Calculated properties

Q: What does PBEsol give for TlNaBa2I6 [P4/mmm, No. 123]?
A: The ρ is 3.628 g/cm3, the mean nearest-neighbour (NN) spacing is 3.569 Å, the lattice parameter along the a axis is 6.611 Å, the c-axis lattice parameter is 13.23 Å and the mean Ba-site bond distance (CN = 6) is 3.308 Å.

Q: What does r²SCAN give for B5NP2As2 [R3m, No. 160]?
A: The ρ is 4.085 g/cm3, the mean nearest-neighbour (NN) spacing is 1.876 Å, the lattice parameter along the a axis is 3.189 Å, the c-axis lattice parameter is 38.75 Å and the average distance from the B site to its first coordination shell is 1.940 Å.

Q: What does PBE give for GeCo [Pm-3m, No. 221] (spins alternating (001) planes)?
A: The ρ is 8.716 g/cm3 and the mean nearest-neighbour (NN) spacing is 2.536 Å.
Experimentally, GeCo (Ni3Sn4 type, C2/m) has a density of 8.24 g/cm³ (pycnometric).

Q: What does PBE give for InAlSb2 [R3m, No. 160]?
A: The ρ is 4.816 g/cm3, the mean nearest-neighbour (NN) spacing is 2.740 Å, the lattice parameter along the a axis is 4.545 Å, the c-axis lattice parameter is 22.29 Å and the mean In-site bond distance (CN = 4) is 2.834 Å.

Q: What does rev-vdW-DF2 give for MoSeTe [Amm2, No. 38]?
A: The ρ is 7.345 g/cm3 and the mean nearest-neighbour (NN) spacing is 2.638 Å.

Task: estimate the PBE+D3(BJ) result for NbSSe [P-6m2, No. 187] (P-6m2 order with 5% unlike pairs).
Answer: ρ 5.683 g/cm3, mean nearest-neighbour (NN) spacing 2.516 Å, lattice parameter along the a axis 3.363 Å and c-axis lattice parameter 24.34 Å

Q: What does PBEsol give for D022 TaAl3 [I4/mmm, No. 139]?
A: The ρ is 6.991 g/cm3, the mean nearest-neighbour (NN) spacing is 2.706 Å, the lattice parameter along the a axis is 3.827 Å, the c-axis lattice parameter is 8.495 Å and the mean Ta-site bond distance (CN = 12) is 2.808 Å.
In the lab, TaAl3 (I4/mmm) shows a density of 7.02 g/cm³ (given as specific gravity) and a = 3.841, c = 8.54 Å (293 K, diffraction).

Q: What does PBE give for YScIn2O6 [P-3m1, No. 164]?
A: The ρ is 5.518 g/cm3, the mean nearest-neighbour (NN) spacing is 2.145 Å, the lattice parameter along the a axis is 3.584 Å, the c-axis lattice parameter is 12.43 Å and the mean In-site bond distance (CN = 5) is 2.103 Å.

Q: What does PBE+D3(BJ) give for In3GaTe4 [P3m1]?
A: The ρ is 5.690 g/cm3, the mean nearest-neighbour (NN) spacing is 2.761 Å, the lattice parameter along the a axis is 4.261 Å, the c-axis lattice parameter is 17.16 Å and the mean Te-site bond distance (CN = 3) is 2.819 Å.

Q: What does PBEsol give for L12 Fe3Ni (+1% uniaxial strain along [001])?
A: The ρ is 8.893 g/cm3, the mean nearest-neighbour (NN) spacing is 2.451 Å, the shortest bond length from Ni to its first coordination sphere is 2.451 Å, the distance from nickel to the furthest atom in its first coordination sphere is 2.468 Å and the strain averaged over the two transverse directions is -0.364 %.

Q: What does PBE give for MgCu2HfO4 [P-6m2, No. 187]?
A: The ρ is 6.583 g/cm3, the mean nearest-neighbour (NN) spacing is 2.064 Å, the lattice parameter along the a axis is 3.641 Å, the c-axis lattice parameter is 8.653 Å and the mean Hf-site bond distance (CN = 5) is 2.087 Å.

Q: What does PBE+D3(BJ) give for 1T-SnSSe?
A: The ρ is 5.292 g/cm3, the mean nearest-neighbour (NN) spacing is 2.643 Å, the lattice parameter along the a axis is 3.754 Å, the c-axis lattice parameter is 5.909 Å and the d_min(Sn–any atom) is 2.615 Å.